Simulation summary

formula  symmetry  case  theory  result  experiment
Cs₂CoF₆ (cesium hexafluorocobaltate(IV))  I4/mmm  -  r2SCAN  ρ_calc 4.13 g/cc; cohesive energy (E_coh) 3.84 eV atom⁻¹  -
CoInO₃  R3c  non-spin-polarized  PBE  formation energy from the elements -1.17 eV atom⁻¹  -
Sr₂CeO₄ (distrontium cerate)  Pbam  -  r2SCAN+U  formation energy from the elements -3.40 eV atom⁻¹  -
RhPt3Zn4  P4/mmm  -  r2SCAN  average volume per atom 13.9 A^3/atom  -
ε-ZrH2  I4/mmm  -  PBE  average volume per atom 9.2 A^3/atom  volume = 9.13 Å³/atom (diffraction)
TiWO4  C2/m  -  r2SCAN  average volume per atom 10.7 A^3/atom  -
Al₂Cr₂S₅  P1  -  r2SCAN, by a search for non-collinear orders  total magnetization from a noncollinear calculation 0.00 μB per formula unit  -
AuGeLi₂  F4̄3m  -  r2SCAN  total magnetic moment per atom 0.00 μ_B/atom  -
NiPS  C2/c  -  HSE06  theoretical band gap 2.15 eV  -
Ag₂F₆MoNa  Fm3̄m  -  r2SCAN+U  ρ_calc 5.18 g/cc; energy relative to the most stable decomposition products 138 meV/atom  -
Al₃AuFe  P3m1  -  r2SCAN  average volume per atom 15.7 A^3/atom  -
Cl₆Rb₂Ta  I4/mmm  -  r2SCAN+rVV10  formation energy from the elements -2.00 eV atom⁻¹  Cl6Rb2Ta (phase not stated): formation enthalpy = -1669 kJ/mol (single crystal, 298 K)